Q: What does r2SCAN give for LiCeNi2P2 in P-3m1, No. 164?
A: The magnetization M is 0.0 μB per atom.

Q: What does r2SCAN give for Na2Li4Br3Cl3 in P1, No. 1?
A: The E_f is -1.9 eV/atom.

Q: What does r2SCAN give for Pb2YPdO6 in Cmmm, No. 65?
A: The minimum ħω_p over polarizations is 1.14 eV, the total solar absorptance of a smooth, flat surface is 74 % and the T_vis (daylight, 200 nm thick film) is 1 %.

Task: estimate the r2SCAN result for K2HfO3 in Cmcm, No. 63.
Answer: magnetization M 0.0 μB per atom

Task: estimate the PBE+U result for ZnCr2Se4 in Fd-3m, No. 227.
Answer: ε_inf 11.73, lowest Γ-point optical vibrational wavenumber 90 cm^-1 and highest vibrational frequency 287 cm^-1
When it is measured, the electronic permittivity is 7.8 (antiferromagnetic distorted spinel, single crystal, Lorentz fit of infrared reflectivity up to 5000 cm-1).

Task: estimate the r2SCAN result for Sr2Pd2Pt2P3 in I-4m2, No. 119.
Answer: E_f -1.0 eV/atom

Task: estimate the HSE06 result for Hf2CoIrBi2 in I-42d.
Answer: calculated energy band gap 1.0 eV

Task: estimate the r²SCAN+U+rVV10 result for MnPtBr6 in R-3.
Answer: V/N 26 Å3/atom

Task: estimate the r2SCAN result for CsSrIrH6 in F-43m, No. 216.
Answer: V/N 15 Å3/atom

Q: What does r²SCAN+rVV10 give for Ti5AlC3H in R3m, No. 160?
A: The E_f is -0.9 eV/atom.

Task: estimate the r2SCAN result for LiGa2 in Immm, No. 71.
Answer: V/N 17 Å3/atom

Task: estimate the r2SCAN result for NaTl2VO4 in Imm2, No. 44.
Answer: electron density-of-states effective mass 1.90 m₀, lightest principal electron mass 0.74 m₀, maximum directional electron effective mass 3.03 m₀, interband spacing to the next-higher band at the electron band edge 0.67 eV, hole DOS mass 1.61 m₀ and lowest hole effective mass in any crystal direction 0.55 m₀

Task: estimate the a calculation of effective masses (r²SCAN on HSE06's structure, without spin-orbit coupling) result for double perovskite Sr2LuSbO6 in P2_1/c, No. 14.
Answer: average effective mass of holes 2.41 m₀, electron density-of-states effective mass 0.40 m₀, lightest principal electron mass 0.40 m₀, maximum directional electron effective mass 0.42 m₀, interband spacing to the next-higher band at the electron band edge 0.46 eV and hole DOS mass 3.14 m₀

Q: What does r²SCAN+D4 give for SbNTeO7 in P1?
A: The magnetization M is 0.0 μB per atom.

Task: estimate the r2SCAN result for PdGaAl in F-43m, No. 216.
Answer: width of the hyperbolic energy window 0.00 eV, CIE 1976 a,b chroma 38, lightness in CIE L*a*b* colour space 90, CIE a* -3, yellowness (b*) 38 and minimum ħω_p over polarizations 8.71 eV

Task: estimate the r²SCAN+rVV10 result for ordered Ga0.5Al0.5F2 in C2/c, No. 15.
Answer: V/N 12 Å3/atom

Q: What does r2SCAN give for KScCr2O8 in P-3, No. 147 (remark: without LO-TO splitting)?
A: The highest-frequency Γ mode without LO–TO splitting is 1039 cm^-1.

Q: What does PBEsol, Reuss's bound at 300 K give for CeCo12B6 in R-3m, No. 166?
A: The PBEsol Reuss bulk modulus KR at 300 K is 228.1 GPa.

Task: estimate the r2SCAN result for cubic antiperovskite Ca3PN.
Answer: high-frequency dielectric constant ε∞ (r2SCAN) 7.33

Task: estimate the r2SCAN result for Pd3Pt5P in Cmcm.
Answer: density 16.34 g/cm^3, decomposition energy ΔEd (compound minus competing phases) 15 meV per atom, E_coh 5.11 eV/atom and total DOS at the Fermi energy 0.84 per eV per atom

Q: What does r2SCAN give for MoTeO6 in P1 (no spin)?
A: The calculated direct band gap is 2.18 eV.

Q: What does r²SCAN+rVV10 give for ThO(CO3) in Amm2, No. 38?
A: The E_f is -2.9 eV/atom.

Q: What does r²SCAN+rVV10 give for Bi2O2(TeO3) in Cmc21?
A: The εs is 38.
Experiment gives Bi2O2(TeO3) (Aem2) a static permittivity of 70 (single crystal, along b, 295 K, AC dielectric measurement).

Q: What does r2SCAN give for Li3AsSe4 in I-42m?
A: The ε_inf is 5.14, the lowest Γ-point optical vibrational wavenumber is 55 cm^-1, the ω_max(Γ) with LO–TO splitting is 402 cm^-1 and the average frequency of the IR-active modes is 251 cm^-1.